When half-Heusler TiPtGe in F-43m (+1.5% strain applied along the [110] axis) is calculated with PBEsol, the volume per atom is 17.4 Å^3/atom.
We ran mBJ on As1 Bi1 Co2 S2 in P2_1 and found that its CBM effective mass is 1.94 m_0.
When Au1 Ni1 Sn6 in R-3 is calculated with PBEsol+SOC, the electronic density of states near the Fermi level (within about 0.2 eV) is 0.439 states/eV per atom.
We ran WC on Al2 Hf6 Pt1 in P-62m (uniaxial [1-100] strain of +1.6%, laterally clamped) and found that its calculated energy band gap is 0.00 eV.
When Hf3 N5 Nb2 in C2/m is calculated with PBEsol, the calculated energy band gap is 0.00 eV.
When Cr4 Se8 Zr1 in P-3m1 (FM spin arrangement) is calculated with HSE06, the calculated energy band gap is 0.00 eV.
We ran r²SCAN+D4 on Al in Fm-3m and found that its volume per atom is 15.7 Å^3/atom. In experiments on Al (Fm-3m), the volume is 16.41 Å³/atom (diffraction).
When Ag7 Mn1 in I4/mmm is calculated with PBEsol, the volume per atom is 16.4 Å^3/atom.
We ran PBEsol on Pd1 Pt1 Si2 in Pmc2_1 (remark: without LO-TO splitting) and found that its highest phonon wavenumber at q = 0 (without LO–TO splitting) is 392 cm⁻¹.
We ran PET-OMat-S (machine-learned potential) on Ba2 Fe1 O6 Ta1 in P4/mmm ((001) biaxial strain, ε∥ = +1.6%, ε⊥ = 0) (remark: not the ground state) and found that its strain energy per atom is 8.009 meV/atom and its average in-plane stress (σxx + σyy)/2 (tensile > 0) is 5.538 GPa.
We ran r2SCAN on Au2 Ba1 Si2 Sr1 in P-6m2 and found that its cell length a is 4.309 Å, its cell length c is 38.48 Å, its ρ is 7.246 g/cm³ and its nearest-neighbor distance averaged over all atoms is 2.811 Å.
We ran r2SCAN on Zr3TiAs4 in P3m1 (at 2.5 GPa) and found that its relative volume change is -1.915 %.
When Ba2 Mg1 N2 in I4/mmm is calculated with r2SCAN, the ρ is 4.577 g/cm³, the nearest-neighbor distance averaged over all atoms is 2.259 Å, the cell length a is 4.133 Å, the cell length c is 13.89 Å and the average of the 2 shortest interatomic distances from the Mg site is 1.956 Å.
We ran GLLB-SC on S3 Ti1 in P2_1/m (+3% shear deformation between [010] and [001]) and found that its hole effective mass (harmonic mean over directions) is 0.703 m_0. In experiments on unstrained S3 Ti1 (P21/m), the hole mass is 0.95 m_e (along b, nano-ARPES).
When Mg2Sc2Co in I4/mmm (at 8 GPa) is calculated with LDA (remark: doubtful), the electronic density of states near the Fermi level (within about 0.2 eV) is 0.669 states/eV per atom.
When Bi1 F3 in P6_3/mmc (external pressure of 5 GPa) is calculated with r²SCANh, the calculated smallest valence-to-conduction band gap at the same k-point is 6.844 eV and the 50th-percentile optical transition energy is 9.383 eV.
When Mg1 O12 V5 in C2 is calculated with r²SCAN+rVV10, the highest spin magnetic moment among all atomic sites is 2.018 μB.
When Au6 Mn1 Ti1 in C2/m is calculated with r²SCAN+rVV10, the magnetization M is 0.60 μB per atom.
When Al2 B6 Mg1 in P6/mmm is calculated with SG4, the volume per atom is 8.6 Å^3/atom.
We ran r²SCAN+rVV10 on S2 Si1 in Pa-3 (remark: doubtful: it includes the strain energy of another functional's geometry) and found that its ΔHf is -0.29 eV per atom. As measured, S2 Si1 (Ibam) has a formation enthalpy of -250.6 kJ/mol (298 K).
We ran SevenNet-0 (machine-learned potential) on In3Al4As4P3 in R3m and found that its ΔHf is -0.39 eV per atom.
When Al3 Cu6 Nb1 Ti2 in P4/mmm (-1% (001) biaxial strain) is calculated with PBEsol, the lattice strain Δd/d0 of the (001) planes is 1.302 %.
We ran PBEsol on Ni5 Os4 in I4/mmm and found that its volume per atom is 12.1 Å^3/atom.
We ran HSE06 on Na2In2S3Te in C2 and found that its calculated energy band gap is 2.75 eV.